PET-OMat-S (machine-learned potential) predicts that NiPtCoFe (Pmmm, No. 47) (uniaxially strained by -1% along [010]) has a volume of 12 Å³/atom.
PBE+D3(BJ) gives GaInAsSb (Pmm2, No. 25) (remark: doubtful: it includes the strain energy of another functional's geometry) an energy of formation of -0.1 eV/atom.
DFT-r2SCAN gives HfSrBaGeO6 (F-43m, No. 216) a mean electron mass of 0.44 m_e.
GFN1-xTB (tight binding) predicts that WMoSe4 (P-6m2) (remark: doubtful) has a mean electron mass of 1.06 m_e.
revTPSS gives TiHfCN (R3m) an energy of formation of -1.5 eV/atom.
MACE-MPA-0 (machine-learned potential) gives KI3 (I4/mmm) an energy of formation of -0.8 eV/atom. Experiment gives KI3 (phase not stated) a formation enthalpy of -78.4 kcal/mol (298 K).
DFT-r2SCAN predicts that V2CoAg2O7 (P-421m, No. 113) has a net moment of 0.2 μB/atom.
DFT-PBE gives Ni4GeSi3 (P21) a density of states within about 0.4 eV of the Fermi level of 0.281 states/eV per atom.
DFT (LDA) predicts that SnMn3C (Pm-3m, No. 221) (+1% biaxial strain parallel to (001)) has a net moment of 0.6 μB/atom. Measurements on unstrained SnMn3C (perovskite, Pm-3m) find a saturation moment per atom of 0.42 μB (ferromagnetic, per Mn atom).
DFT-r2SCAN gives VAsH (Immm, No. 71) (in the unit cell of VAsF) a calculated band gap of 0.0 eV.
PBE+D3(BJ) gives MoSTe (P63mc, No. 186) a volume of 20 Å³/atom.
DFT-PBE gives NbLi3S4 (P-43m, No. 215) (+2.25% biaxial strain parallel to (001)) a volume of 30 Å³/atom.
DFT-HSE06 gives dichromium tritelluride (Cr2Te3) (R-3, No. 148) (+3.6% strain along the [0001] axis, no transverse cell relaxation) a net moment of 0.0 μB/atom. When unstrained CrTe1.5 (alloy, P-31c) is measured, the saturation moment per atom is 0.72 μB (5 K, magnetisation isotherm).
PET-OMat-S (machine-learned potential) gives Pb2ZrTiO6 (P4mm) (+0.8% uniaxial strain along [100]) a volume of 14 Å³/atom.
DFT-PBEsol gives Li2La (P6/mmm, No. 191) an energy of formation of 0.1 eV/atom.
DFT-PBEsol predicts that YSc4N5 (Immm) (+1.6% biaxial strain in the (001) plane, other dimensions held) has an energy relative to the unstrained cell of 8.806 meV/atom and a mean in-plane stress, positive in tension of 7.474 GPa.
DFT-PBEsol predicts that GaInPAs (Cm, No. 8) (uniaxially strained by +1.5% along [010]) has a lattice constant a of 13.49 Å, a lattice constant b of 4.125 Å, a lattice constant c of 11.47 Å, a density of 5.008 g/cm³, a mean distance to the nearest neighbour of 2.439 Å and a shortest distance from P to its first shell of neighbours of 2.358 Å.
SCAN gives Ti2ZrN3 (P-3m1, No. 164) (+3% biaxial strain parallel to (0001)) a calculated band gap of 0.0 eV.
PET-OMAD-S (machine-learned potential) predicts that pyrite-type palladium diselenide (-2.4% strain along the [110] axis, no transverse cell relaxation) has an energy relative to the unstrained cell of 4.124 meV/atom and a uniaxial stress, positive in tension of -2.952 GPa.
PW91 predicts that rock-salt vanadium mononitride (Fm-3m, No. 225) has a volume of 9 Å³/atom. Experimentally, it has a volume of 8.82 Å³/atom (293 K, diffraction).
DFT-PBE gives FeVB (Pmma, No. 51) an energy of formation of -0.6 eV/atom.
DFT (LDA) gives NiFeC2O6 (R-3, No. 148) (remark: not the ground state) a density of states within about 0.2 eV of the Fermi level of 0.489 states/eV per atom, a spin polarisation near the Fermi level of -100 % and a largest spin moment on one atom of 3.522 μB.
PET-OMat-S (machine-learned potential) gives Cu6Au (R-3m, No. 166) a bulk modulus of 140 GPa.
DFT-HSE06 predicts that PbTiO3 (R3m) (on the lattice of BaTiO3) has a calculated band gap of 3.9 eV.
rev-vdW-DF2 gives Si3C2Ge (P3m1, No. 156) (at a pressure of 1.5 GPa) a change in volume of -1.689 %.
PET-MAD-S 1.6 (machine-learned potential) predicts that BaLi4La (F-43m) has an energy of formation of 0.1 eV/atom.
PET-MAD-S 1.6 (machine-learned potential) predicts that BiPtSb (R3, No. 146) (biaxially strained by -1.5% in the (0001) plane, cell otherwise fixed) has an energy relative to the unstrained cell of 7.973 meV/atom and a mean in-plane stress, positive in tension of -3.610 GPa.
revPBE predicts that GeSi7C8 (P3m1) has a mean electron mass of 0.35 m_e.
SevenNet-l3i5 (machine-learned potential) gives Ga3In2As5 (C2, No. 5) a volume of 26 Å³/atom.
MACE-MPA-0 (machine-learned potential) gives Li4CSe6O (P31m, No. 157) (remark: doubtful: it relaxed to a cell whose proportions differ from the given one's by over 8%; without LO-TO splitting) a top optical phonon of 709 cm-1.
PET-MAD-S 1.6 (machine-learned potential) predicts that Zr2Nb3C2N3 (I4mm) has a volume of 12 Å³/atom.
DFT (LDA) gives Mo9PtTiCu (P4mm) a calculated band gap of 0.0 eV.